{"formula": "AlGe2MoN5", "sg": "Cmc2_1", "xc": "r²SCAN", "net magnetic moment μ [μB per atom]": 0.0}
{"formula": "GdIn3O6", "sg": "P2_1/c", "xc": "r²SCAN", "mass density [g/cm^3]": 7.52, "decomposition energy ΔEd (compound minus competing phases) [meV/atom]": 34, "cohesive energy of the solid [eV atom⁻¹]": 5.11}
{"formula": "Cr3NZn2", "sg": "P4_132", "xc": "r²SCAN", "remark": "the magnetic order is undecided", "net magnetic moment μ [μB per atom]": 0.5}
{"formula": "Si6Sn", "sg": "P2_1/m", "xc": "r²SCAN", "atomic volume [Å³ per atom]": 22}
{"formula": "BaMoSe6Sr2", "sg": "P1", "xc": "r²SCAN", "atomic volume [Å³ per atom]": 30}
{"formula": "Bi4Te5", "sg": "R3m", "xc": "r2SCAN+rVV10", "net magnetic moment μ [μB per atom]": 0.0}
{"formula": "NbSn2Ti", "sg": "Pm", "xc": "r²SCAN", "mass density [g/cm^3]": 7.74, "decomposition energy ΔEd (compound minus competing phases) [meV/atom]": 18, "cohesive energy of the solid [eV atom⁻¹]": 4.66, "Fermi-level density of states [per eV per atom]": 0.31}
{"formula": "MnPtGa", "sg": "F-43m", "xc": "r²SCAN", "shear modulus G [GPa]": 29, "Young's modulus [GPa]": 81}
{"formula": "Ba2CaRuSb3", "sg": "P2_1/m", "case": "compare: mixture", "xc": "RPBE", "GGA-RPBE atomic volume [Å³ per atom]": 35.75, "RPBE formation energy [eV atom⁻¹]": -0.765}
{"formula": "O5V3", "sg": "P-1", "xc": "r2SCAN+U", "atomic volume [Å³ per atom]": 10, "lab value": "O5V3 (C2/c): volume 10.17 Å³/atom (diffraction)"}
{"formula": "ordered In0.5GaAl0.5O3", "sg": "P2_1/c", "xc": "r2SCAN+rVV10", "calculated band gap [eV]": 2.9}
{"formula": "InLiP2SSn", "sg": "Pca2_1", "xc": "G0W0 from r2SCAN, before the exciton", "calculated fundamental gap from G0W0 without electron–hole interaction [eV]": 2.42}